Sc4SiSe3 in I4/mmm / DFT-r2SCAN / minimum over directions of the phonon-limited resistivity ρ at 300 K (r2SCAN, with SOC correction if any) 19.70 μΩ·cm
Na3CaFe2(PO4)3 in C2/m, #12 / r²SCAN+U / lowest optical phonon frequency 50 1/cm
In2Ge3SiS2 in P3m1, #156 / r²SCAN+rVV10 / calculated E_g^dir 0.80 eV
La2Ni2In in P4/mbm, #127 / r²SCAN, for the best-conducting or the mean polarisation (remark: above a zero of ε1 at 1.18 eV that is too damped to count) / lowest plasmon energy ħω_p (highest-conductivity or averaged polarization) 12.27 eV
CoSnNb2O8 in C2/m, #12 / r²SCAN+U / largest local moment 2.61 Bohr magnetons / magnetic polarization J 0.00 T / energy of the lowest non-ferromagnetic order relative to the ferromagnetic state -3 meV per magnetic atom
Zn2AsSe in P-4m2, #115 / r²SCAN, from the Fermi surface / average plasma frequency ω_p 3.98 eV
HgGa4P4Se in R3m / DFT-r2SCAN / max. principal κ_L (300 K, BTE, r2SCAN) 5.92 W m⁻¹ K⁻¹ / average lattice thermal conductivity κ_L at 300 K without isotope scattering (Boltzmann transport equation, r2SCAN) 4.50 W m⁻¹ K⁻¹ / four-phonon scattering fraction for heat-carrying modes at 300 K from the Boltzmann transport equation with r2SCAN 20.0 % / Λ_50 at 300 K (phonon BTE, r2SCAN) 23.6 nm / lattice contribution to the thermal conductivity along a at 300 K (Boltzmann transport, r2SCAN functional) 5.92 W m⁻¹ K⁻¹ / lattice thermal cond. κ_latt ∥ b (T = 300 K, r2SCAN, Boltzmann eq.) 5.92 W m⁻¹ K⁻¹
Sc4B4CO in R3m / phonons alone in r²SCAN, at 300 K / r2SCAN electron mean free path at 300 K 7.7 nm
MgB2 in I41/amd / DFT-r2SCAN / net spin moment 0.0 μ_B/atom
PaMn2 in Fd-3m / DFT-r2SCAN / hyperbolic window width ΔE 0.00 eV / chroma 3 / CIELAB lightness 84 / color coordinate a* 1 / colour coordinate b* 3 / minimum plasma frequency over polarization directions 3.07 eV
CoAlO3 in R-3, #148 / r²SCAN+U / bulk modulus 263 GPa
orthorhombic WO2 in Pnma, #62 / r²SCAN+U / volume 11 Å^3/atom [measured: WO2 (P21/c): volume 11.09 Å³/atom (diffraction)]
Pd3PtZn4 in I4/mmm, #139, spin-orbit: if heavy / the Boltzmann equation for a metal (r²SCAN, scaled by Ziman's formula, with PBEsol's spin-orbit correction) / electron-phonon resistivity at 77 K in the Ziman approximation 0.84 μΩ·cm
ThMnFe3P12 in R-3, double counting: fixed, bands: r2scan, kelvin: 600 / r²SCAN+DMFT at 600 K with a fixed double counting, paramagnetic, with an assumed rate for phonons (remark: with mostly assumed scattering) / electrical resistivity at 600 K from dynamical mean-field theory 491 μΩ·cm
W2Si3O12 in C2/c, #15 / DFT-r2SCAN / bulk modulus 39 GPa
TaB in Pmma, #51 / a learned potential, harmonic, on a structure that the potential relaxed and DFT didn't / lowest Γ-point optical phonon frequency from a machine-learned potential (negative if imaginary) 120 1/cm / ω_max(Γ) (MLIP, no LO-TO splitting) 981 1/cm / MLIP-predicted frequency of the softest cell-doubling mode (negative for an unstable mode) -84 1/cm / wavenumber of the largest imaginary mode from a machine-learned force field (written as negative, 0 if absent) -84 1/cm / upper limit of the phonon spectrum predicted by an ML potential 992 1/cm
CaAu4Zn2 in I4/mmm, #139 / DFT-r2SCAN / phonon-limited resistivity at 300 K along the most conductive direction (r2SCAN) 17.48 μΩ·cm / resistivity ratio of the least conductive to the most conductive direction at the r2SCAN level 1.00 / r2SCAN electron-phonon resistivity at 77 K in the Ziman approximation 3.86 μΩ·cm / phonon-limited temperature coefficient of resistivity α (r2SCAN, 300 K) 0.342 % per K / Drude mean free time of electrons at 300 K from the r2SCAN functional 8.3 fs / intraband plasma energy at the r2SCAN level 5.81 eV
LiDy4MgHfTaO12 in P-1 / r²SCAN+rVV10 (remark: 4f levels left out) / calculated band gap 4.6 eV
Li2MnF4(100) surface in P4122, #91 / r²SCAN+U / surface energy γ 0.6 J m⁻²
Cs2NaErF6 in Fm-3m / DFT-r2SCAN / shear modulus 21 GPa / elastic modulus (E) 54 GPa
CsSbTe4 in P21/m / r²SCAN+rVV10 / net spin moment 0.0 μ_B/atom
BaSr3In6Ga2Ge15 in R3, #146 / DFT-r2SCAN / shear modulus 27 GPa / elastic modulus (E) 68 GPa
Pd7Ga2O10 in P2/m / DFT-r2SCAN / E_form -0.9 eV atom⁻¹
YGeAsO6 in P-31c / DD-r²SCANH with spin-orbit coupling / calculated band gap 7.4 eV